Computed values

We ran WC on the w-boron nitride (10-10) surface in P63mc, no. 186 (6.6 Å thin film) (remark: doubtful: it includes the strain energy of another functional's geometry) and found that its surface energy per unit area is 0.2 J/m^2.
When BrCl3H4Sr4 in I4mm, no. 107 is calculated with PBE, the me* is 0.57 m₀.
When CdHgBe2S4 in P3m1 is calculated with PBEsol, the length of lattice vector a is 3.730 angstrom, the c is 12.75 angstrom, the density is 4.964 g/cm^3, the nearest-neighbor distance averaged over all atoms is 2.230 angstrom and the minimum atomic pair distance r_min is 2.047 angstrom.
We ran PET-MAD-S 1.6 (machine-learned potential) on Al2InN4Sc in Imma, no. 74 and found that its volume is 10 A^3/atom.
We ran optB88-vdW on Ag substituting for Au (next to 2 Cu and 6 Sn) in Au2CuSn3 in P-3m1 (25% Ag) and found that its DOS within ~0.4 eV of EF is 0.346 states/eV per atom.
We ran PBEsol on V_Cu[0] in chalcopyrite copper indium diselenide (32-site supercell, all Δμ = 0 relative to the elemental phases) and found that its formation energy E_f is 0.4 eV.
When Al6As3P2Sb in P31m, no. 157 is calculated with GFN1-xTB (tight binding), the bulk modulus is 70 GPa.
We ran r2SCAN on the Ni3Sn (100) surface in Pmmn, no. 59 (6.3 Å thin film) and found that its surface energy per unit area is 1.6 J/m^2.
We ran PBEsol on Al2C2TiW3 in P3m1, no. 156 and found that its formation energy from the elements is -0.3 eV per atom.
When the C14 Mg2Y (10-10) surface (10.4 Å thin film) is calculated with PET-OMat-S (machine-learned potential), the surface energy per unit area is 0.8 J/m^2.
When Cd3HgSSeTe2 in Cm, no. 8 is calculated with PBEsol, the bulk modulus is 47 GPa.
We ran PBE on a neutral Si-on-Pt antisite in Pt2Si3 in P63/mmc (40-atom cell) and found that its avg. 1NN radial relaxation around the defect (+ outward, − inward) is 0.045 angstrom and its largest atomic shift in the host crystal is 0.361 angstrom.
We ran LDA (VWN) on the molybdenum (110) surface (13.4 Å thin film) and found that its theoretical bandgap is 0.0 eV. Experimentally, bulk Mo (Im-3m) has a band gap of 0 eV (a metal, no gap).
When the GeNi2SiTi2 (100) surface in Pmn21, no. 31 (7.3 Å thin film) is calculated with PBEsol, the surface energy per unit area is 2.6 J/m^2.
When the Ag2Pd (001) surface in Immm, no. 71 (13.0 Å thin film) is calculated with PBE, the nearest-neighbor distance averaged over all atoms is 2.831 angstrom, the film thickness (nucleus to nucleus) is 11.40 angstrom and the minimum atomic pair distance r_min is 2.814 angstrom.
We ran r2SCAN on Si_Al in ordered Ga0.75Al0.25N in P-43m, no. 215 (substitution level 1/4) and found that its substitutional energy is 2.5 eV.
When a sheet of BiSbSe3 in R3m (2 layers) is calculated with r2SCAN, the theoretical direct gap Eg,dir is 0.576 eV.
When the calcium magnesium silicide (11-20) surface in P-6m2, no. 187 (6.9 Å thin film) is calculated with PBEsol, the surface energy per unit area is 1.0 J/m^2.
When C3Hf2Ti in Immm, no. 71 is calculated with LDA, the DOS within ~0.4 eV of EF is 0.157 states/eV per atom.
When V_Se[0] (next to 6 Sb) in BiSb3Se3Te3 in Cm, no. 8 (30-site supercell, all Δμ = 0 relative to the elemental phases) is calculated with LDA (remark: doubtful: it includes the strain energy of another functional's geometry), the formation energy E_f is 2.1 eV.
We ran MACE-MPA-0+D3(BJ) (machine-learned potential) on La_Zr in HfS6SnZr in P3m1, no. 156 (substitution level 1/4) and found that its substitutional energy is 0.9 eV.
When a sheet of CdI2-type tin(IV) selenide (thickness of 2 layers) is calculated with r2SCAN+rVV10, the ionization potential (IP) is 6.3 eV.
When palladium diselenide in Pa-3, no. 205 is calculated with PBEsol, the volume is 19 A^3/atom. As measured, PdSe2 (Pbca) has a volume of 21.20 Å³/atom (diffraction).
We ran PBE on the (110) surface of CuSnP2 in I-42d (3.9 Å film) and found that its nearest-neighbor distance averaged over all atoms is 2.288 angstrom, its film thickness (nucleus to nucleus) is 2.632 angstrom and its minimum atomic pair distance r_min is 2.211 angstrom.